According to r2SCAN+rVV10, Cu$_2$CdSnTe$_3$Se in Cm has a shear elastic modulus of 21 GPa and a Young modulus of 55 GPa. At the r²SCAN level, θ-CuAl2 in I4/mcm shows a shear elastic modulus of 43 GPa and a Young modulus of 114 GPa. Experimentally, CuAl2 (I4/mcm) has a shear modulus of 41.4 GPa (4.2 K, ultrasonic pulse-echo) and a Young's modulus of 103 GPa.